Simulation summary

Compound & Space group & Case & Functional & Remark & Result & experiment \\
\hline
3R-MoS2 & R3m & sheet, 2 layers & HSE06@PBE & doubtful & IP 5.61 eV & MoS2 (2H monolayer, P63/mmc): ionisation energy = 6.02 eV (monolayer, UPS) \\
ZrTiC$_2$ & P4/mmm, no. 123 & (110) facet, 9.1 Å thick film & DFT-r2SCAN & - & electronic DOS in a window of about ±0.2 eV centered on the Fermi energy 0.131 states/eV per atom & - \\